* Bi2Li9Sb (Immm): PET-OMAD-S (machine-learned potential) average volume per atom 18 Å³/atom
* Ge5Sn3 (Cm), +3% equibiaxial strain in (001): HSE06 hybrid DFT average volume per atom 28 Å³/atom
* CdI2-type S2Si, at 4.5 GPa: DFT-LDA average volume per atom 16 Å³/atom [experiment: S2Si (I-42d) at ambient pressure: volume = 21.34 Å³/atom (diffraction)]
* AgCs3K2Sb2 (R-3m), -3% equibiaxial strain in (0001): DFT-LDA average volume per atom 36 Å³/atom